At the RPBE level, orthorhombic BaV2O5(SeO3) (space group #62) (remark: it relaxed far from the starting structure) shows an enthalpy of formation of -2.04 eV per atom.
According to r2SCANh, fluorite-type AuGa2 has a unit-cell parameter a of 6.070 Å. Measurements on it find a = 6.063 Å (diffraction).
According to vdW-DF-cx, half-Heusler HfNiSn (space group #216) has a B0 of 140 GPa.
According to optB88-vdW, AlB2-type ThSi2 has a unit-cell parameter a of 4.151 Å and a lattice constant c of 4.170 Å. Experiment gives ThSi2 (P6/mmm) a = 4.136, c = 4.126 Å (AlB2 type, high-temperature phase).
According to PBE0, tetragonal CaWO4 (space group #88) (remark: of the electrons alone, at long wavelengths) has a RI of 1.84 and a birefringence Δn of 0.00932. Experiment gives it a refractive index of 1.918 (scheelite, at 589 nm) and a size of the birefringence of 0.017 (scheelite, at 589 nm).
According to DFT-PBEsol, L12 ThRh3 has a total magnetic moment per atom of 0.00 μB per atom.
At the BLYP level, orthorhombic BaZnOS (space group #63) shows a volume of 21.1 Å^3/atom. In the lab, BaZnOS (Cmcm) shows a volume of 19.47 Å³/atom (240 K, diffraction).
At the HSEsol level, orthorhombic PrScO3 (space group #62) shows an optical dielectric constant of 4.31.
According to r2SCAN, corrected for spin-orbit coupling, CdI2-type HfTe2 has a calculated bandgap of 0.00 eV.
According to G₀W₀@r2SCAN, tetragonal ordered In0.5Al0.5P (space group #122) (on the r2SCAN structure) has a calculated lowest direct bandgap of 2.57 eV. In experiments on In0.5Al0.5P (zincblende random alloy, F-43m), the smallest direct gap is 2.6 eV (film, low-temperature optical absorption).
At the optB86b-vdW level, Gd3Ga5O12 (space group Ia-3d) shows a P-wave velocity of 6.18 km s⁻¹, a shear sound velocity of 3.37 km s⁻¹ and a Debye characteristic temperature of 488 K. In the lab, Gd3Ga5O12 (Ia-3d) shows a longitudinal speed of sound of 6.4 km/s (garnet, single crystal, 293 K, Hill average of single-crystal constants, adiabatic, ultrasonic pulse), a transverse speed of sound of 3.528 km/s (garnet, single crystal, 293 K, Hill average of single-crystal constants, adiabatic, ultrasonic pulse) and a Debye temperature of 515 K (garnet, from elastic constants).
According to DFT-r2SCAN, orthorhombic Bi2WO6 (space group #29) has a unit-cell parameter a of 5.486 Å, a b-axis length of 16.587 Å and a lattice constant c of 5.509 Å. Experimentally, it has a = 5.434, b = 16.432, c = 5.456 Å (296 K, diffraction, on the paper's own axes).
At the rev-vdW-DF2 level, wurtz-kesterite Li2ZnSnSe4 shows a unit-cell parameter a of 6.752 Å, a b-axis length of 7.080 Å, a lattice constant c of 10.729 Å and an angle between the a and c axes of 128.96 degrees. Experiment gives Li2ZnSnSe4 (Pc) a = 6.685, b = 7.03 Å (single crystal, 296 K, single-crystal X-ray diffraction, on the paper's own axes).
According to B3LYP, α-CdSO4 (space group #31) has a calculated bandgap of 5.27 eV.
At the DFT-r2SCAN level, Na2Mg(CO3)2 (space group R-3) shows a B0 of 76 GPa. Experimentally, it has a bulk modulus of 68.6 GPa (single crystal, synchrotron single-crystal XRD in a diamond-anvil cell).
According to r2SCANh, TiBr2 (space group P-3m1) has a unit-cell parameter a of 3.876 Å and a lattice constant c of 6.507 Å. When it is measured, a = 3.629, c = 6.492 Å (CdI2 type).
At the HSE06+D3 level, kieserite-type FeSO4·H2O (remark: D3 may have made this false) shows a calculated lowest direct bandgap of 4.32 eV.
According to LAK, orthorhombic Rb2AgVS4 (space group #70) (on the r2SCAN+rVV10 structure) has a calculated bandgap of 1.71 eV.
At the B3LYP level, Tl4Ta2S11 (space group P-1) (on the r2SCAN+rVV10 structure) shows a calculated lowest direct bandgap of 2.63 eV.
At the rev-vdW-DF2 level, huebnerite MnWO4 shows an isotropic modulus of rigidity of 58.8 GPa, a polycrystalline Young's modulus E of 154 GPa, a Poisson's ratio (polycrystalline average) of 0.306, a second-order elastic constant C11 of 189 GPa, a second-order elastic constant C12 of 88.0 GPa and a second-order elastic constant C13 of 102 GPa.
According to r2SCANh, chalcopyrite AgAlSe2 (space group #122) (on the r2SCAN structure) has a calculated bandgap of 2.38 eV. Experiment gives it a band gap of 2.55 eV (chalcopyrite).
According to HSE06+D3, cubic double perovskite Sr2AlNbO6 has a static k value of 23.6. Experimentally, it has a static permittivity of 18.7 (polycrystal, 90 K, capacitance bridge).
According to PBE0, monoclinic NaVSi2O6 (space group #15) has an enthalpy of formation of -2.79 eV per atom.
According to DFT-HSE06, orthorhombic Fe3Al2Si4 (space group #63) has a volume of 12.0 Å^3/atom. When it is measured, the volume is 12.81 Å³/atom (293 K, diffraction).
At the PBE0 level, α-CuN3 (on the r2SCAN structure) shows a calculated lowest direct bandgap of 3.04 eV. In the lab, CuN3 (I41/a) shows a band gap of 4.17 eV.
According to QSGW, TlPbI3 (space group Cmcm) (on the r2SCAN+rVV10 structure) has a calculated lowest direct bandgap of 3.87 eV. In the lab, it shows an optical gap of 2.17 eV (at an unstated temperature, by optical absorption, on a single crystal).
At the PBE+U level, double perovskite Cs2NaFeCl6 (space group #225) shows a Fe spin moment of 4.00 Bohr magnetons. Experimentally, it has an ordered moment of 3.4 μB (for Fe, 1.5 K, neutron powder diffraction).
According to revPBE+D3, AgI (space group F-43m) has a unit-cell parameter a of 6.479 Å. When AgI (F-43m) is measured, a = 6.47 Å (cF8).
At the rev-vdW-DF2 level, cubic Tl2Cd2(SO4)3 (space group #198) shows an enthalpy of formation of -1.39 eV per atom.
According to LAK, orthorhombic EuCdGeSe4 (space group #40) has a unit-cell parameter a of 10.922 Å, a b-axis length of 10.872 Å and a lattice constant c of 6.836 Å. As measured, it has a = 10.752, b = 10.627, c = 6.674 Å (293 K, X-ray diffraction, on the paper's own axes).
At the r2SCAN+D3 level, AlB2-type TiB2 (space group #191) shows a unit-cell parameter a of 3.012 Å and a lattice constant c of 3.202 Å. As measured, it has a = 3.03, c = 3.22 Å (hexagonal).
According to RPBE, Sm2Ti2O5S2 (space group I4/mmm) has a volume of 15.9 Å^3/atom. Experiment gives Sm2Ti2O5S2 (I4/mmm) a volume of 15.22 Å³/atom (diffraction).